DFT results

TaLiS$_{2}$ (space group P6$_{3}$/mmc, No. 194); DFT-PBEsol; volume: 18.3 Å3/atom
SnSi$_{2}$Ge$_{3}$ (space group P3m1, No. 156), [1$\bar{1}$00] axis strained uniaxially by -1%; DFT-PBEsol; volume: 23.5 Å3/atom
LaNi$_{3}$ (space group R$\bar{3}$m, No. 166), +2% axial strain along [1$\bar{1}$00] at fixed cross-section; DFT-PBEsol; energy relative to the unstrained structure: 3.256 meV per atom; uniaxial stress (tension positive): 3.607 GPa
BaCaFeH$_{6}$ (space group F$\bar{4}$3m, No. 216); DFT (LDA) (remark: doubtful); hole eff. mass (directional harmonic avg.): 6.464 m_0
Cu2ZnSnS4 (space group I-4), -1.5% uniaxial strain along [001]; DFT-PBEsol; avg. transverse strain ε$_{T}$: 0.595 %
rock salt calcium telluride, [001] axis strained uniaxially by +2%; DFT (r2SCAN); volume: 33.1 Å3/atom; vs expt.: unstrained CaTe (Fm-3m): volume 31.93 Å³/atom (diffraction)
NbMo (space group Cmmm, No. 65); PET-OMat-S (machine-learned potential); lowest zone-center optical phonon frequency (negative if imaginary): 181.2 cm⁻¹
CdI2-type tin diselenide; optB88-vdW; lowest zone-center optical phonon frequency (negative if imaginary): 116.9 cm⁻¹
GeSiO$_{4}$ (space group F$\bar{4}$3m, No. 216), at the lattice parameters of SnSiO$_{4}$; DFT (r2SCAN); calculated E$_{g}$: 2.90 eV
NaCl-type cesium fluoride, +4.5% (001) biaxial strain, out-of-plane dimension fixed; DFT-PBEsol; energy relative to the unstrained structure: 15.73 meV per atom; mean biaxial stress (tension positive): 2.042 GPa
BaSrHf2O6 (space group Cmmm), -1.5% [100] uniaxial strain; HSE06@PBE; calculated smallest direct gap: 5.585 eV
WHfS2Se2 (space group P-6m2), on the lattice of WMoS2Se2; DFT (LDA); D(E) averaged from about 0.2 eV below to about 0.2 eV above E$_{F}$: 0.355 states/eV per atom
CdIn$_{2}$SiO$_{6}$ (space group P$\bar{6}$m2, No. 187); MACE-MPA-0 (machine-learned potential); volume: 13.4 Å3/atom
YIn2AlO6 (space group R3), +1.6% uniaxial strain along [0001], other dimensions held; DFT-PBEsol; electron effective mass m*: 0.30 m_0
Tl$_{2}$Ga$_{2}$SbBi$_{3}$ (space group Pm, No. 6); MACE-MPA-0 (machine-learned potential); formation energy per atom: 0.04 eV atom⁻¹
HoOs$_{2}$Pb$_{2}$ (space group I4/mmm, No. 139); DFT-PBEsol; magnetic moment per atom: 0.71 μB per atom
Ba$_{2}$ZrPbO$_{6}$ (space group I4/m, No. 87), biaxially strained by -0.8% in the (001) plane; DFT (r2SCAN); electron effective mass m*: 0.37 m_0
SnGeSe2, sheet; PBE0@PBE; VBM depth below vacuum: 5.36 eV
tantalum nitride (space group P$\bar{6}$2m, No. 189), biaxially strained by -3% in the (0001) plane; AM05; energy relative to the unstrained structure: 46.70 meV per atom; mean biaxial stress (tension positive): -23.14 GPa
AuCu$_{2}$Sn (space group P$\bar{6}$m2, No. 187); rSCAN; D(E) averaged from about 0.2 eV below to about 0.2 eV above E$_{F}$: 0.407 states/eV per atom; average v$_{F}$: 10.08 10⁵ m/s
Cu$_{3}$Zn$_{3}$OS$_{5}$ (space group P3m1, No. 156); PBE+D3(BJ); volume: 17.4 Å3/atom
titanium phosphide (space group Fm$\bar{3}$m, No. 225); DFT-PBE; formation energy per atom: -1.12 eV atom⁻¹; vs expt.: TiP (hexagonal, P63/mmc): formation enthalpy -283 kJ/mol (298 K)
In3Ga2AlN6 (space group P3m1); TPSS; calculated E$_{g}$: 0.40 eV
HfZr$_{3}$O$_{8}$ (space group I$\bar{4}$2m, No. 121), biaxially strained by +2.25% in the (001) plane; PET-MAD-S 1.6 (machine-learned potential); energy relative to the unstrained structure: 19.62 meV per atom; mean biaxial stress (tension positive): 12.01 GPa